First-principles data

alpha-TeO$_2$ by PBE -> calculated lowest direct band-gap energy E$_{dir}$ 2.853 eV; vs experiment: smallest direct gap 3.79 eV (alpha-TeO2 (paratellurite), powder, diffuse reflectance spectroscopy)
trigonal AlBN$_2$ in P-3m1, external pressure of 6 GPa by PBEsol+D3 -> conduction-band effective mass 0.51 m_e
rhombohedral ordered Si$_{2.5}$Ge$_{0.5}$C$_2$ in R3m, external pressure of 7.5 GPa by PBEsol -> length of lattice vector a 3.009 Å, cell parameter along the c axis 43.74 Å, ρ$_{calc}$ 3.792 g/cm³, mean NN distance 1.910 Å, shortest C–neighbor distance in the first coordination shell 1.844 Å, first-shell C bond distance (max.) 1.887 Å
Bi$_2$Te$_3$, two-dimensional (2D) nanosheet, ε = +3% along the shortest lattice translation, zero transverse strain by GLLB-SC -> hole conductivity effective mass (directional harmonic mean) 0.385 m_e
trigonal CaAl$_2$Si$_2$ in P-3m1, biaxial ε$_∥$ = +2%, (0001) plane by PBEsol -> lowest q = 0 optical phonon frequency ν$_{opt}$ (minus sign if imaginary) 113.4 cm^-1
NbWTe4 in P-6m2, +1% uniaxial strain along [1-100] by rev-vdW-DF2 -> mean transverse normal strain -0.256 %
orthorhombic Si$_2$CO$_6$ in C222 by PBEsol -> calculated energy gap 5.9 eV
FeCoTe3O8 in C2 by r²SCAN -> maximum local spin moment 3.630 Bohr magnetons
hexagonal Mn$_3$Ni$_3$SbP$_2$ in P-6 by SevenNet-l3i5 (machine-learned potential) -> heat of formation -0.4 eV atom⁻¹
orthorhombic ordered Sc$_{0.6}$Al$_{0.4}$N in Immm, biaxial ε$_∥$ = +1%, (001) plane by PBEsol -> conduction-band effective mass 0.31 m_e
trigonal ordered Si$_{1.5}$Sn$_{0.5}$C in P3m1, biaxial ε$_∥$ = -1.2%, (0001) plane by PET-OMat-S (machine-learned potential) -> mean atomic volume 16 Å³ per atom
Li2SrSnS4 in I-42m, -1.2% uniaxial strain along [100] by HSE06@PBE -> calculated energy gap 3.6 eV; vs experiment: unstrained Li2SrSnS4 (I-42m): optical gap 3.1 eV (at an unstated temperature, from the absorption edge)
orthorhombic InS in Pnnm by GW (G₀W₀@PBE) -> calculated energy gap 1.6 eV; vs experiment: band gap 2.11 eV (orthorhombic, single crystal, 10 K, optical absorption)
rhombohedral RbLaF$_4$ in R-3m, biaxial ε$_∥$ = -0.8%, (0001) plane by MACE-MPA-0+D3(BJ) (machine-learned potential) -> mean atomic volume 19 Å³ per atom; vs experiment: unstrained RbLaF4 (Pnma): volume 16.84 Å³/atom (295 K, diffraction)
WSeTe in P-6m2 by PBE+D3(BJ) -> modulus of rigidity (Hill average) 44.39 GPa, VRH Young's modulus 104.6 GPa, C11 173.9 GPa, C12 29.83 GPa, C13 14.70 GPa
La2VAlO6 in P4/mmm by MACE-MPA-0 (machine-learned potential) -> lowest q = 0 optical phonon frequency ν$_{opt}$ (minus sign if imaginary) 38.93 cm^-1
trigonal HfAsI in P3m1 by PET-OMAD-S+D3(BJ) (machine-learned potential) (remark: without LO-TO splitting) -> top zone-centre optical mode 214 cm^-1
tetragonal rutile SnO$_2$, biaxial ε$_∥$ = +1.2%, (110) plane by PBE -> length of lattice vector a 4.851 Å, cell parameter along the c axis 3.281 Å, ρ$_{calc}$ 6.483 g/cm³, mean NN distance 2.101 Å, shortest O–neighbor distance in the first coordination shell 2.091 Å, first-shell O bond distance (max.) 2.123 Å; vs experiment: unstrained SnO2 (P42/mnm): density 7 g/cm³ (288 to 298 K); unstrained SnO2 (rutile, P42/mnm): a = 4.738, c = 3.188 Å (299 K, X-ray diffraction)
orthorhombic PtNi$_2$GeSi$_2$ in Pmm2, external pressure of 4 GPa by PBE -> near-Fermi-level density of states (DOS, window half-width ≈ 0.4 eV) 0.268 states/eV per atom
tetragonal SrC$_2$ in I4/mmm, +1% strain applied along the [001] axis by HSE06@PBE -> calculated energy gap 2.9 eV
tetragonal Sr$_3$Zr$_2$O$_7$ in I4/mmm by LAK -> conduction-band effective mass 0.56 m_e
monoclinic TaVMoO$_8$ in Cm, [001] axis strained by +2%, remaining dimensions unchanged by r²SCAN -> hole conductivity effective mass (directional harmonic mean) 2.459 m_e, strain-induced change in total energy 2.329 meV per atom, uniaxial stress σ (positive in tension) 2.611 GPa
cubic ordered V$_3$Al$_{0.5}$In$_{0.5}$ in Pm-3 by PBEsol -> near-Fermi-level density of states (DOS, window half-width ≈ 0.2 eV) 1.732 states/eV per atom, electron spin polarization in an energy window around E$_F$ -13.29 %, maximum local spin moment 0.267 Bohr magnetons
tetragonal ordered Ba$_{0.5}$Sr$_{0.5}$ZrO$_3$ in P4/mmm by PBEsol -> heat of formation -3.4 eV atom⁻¹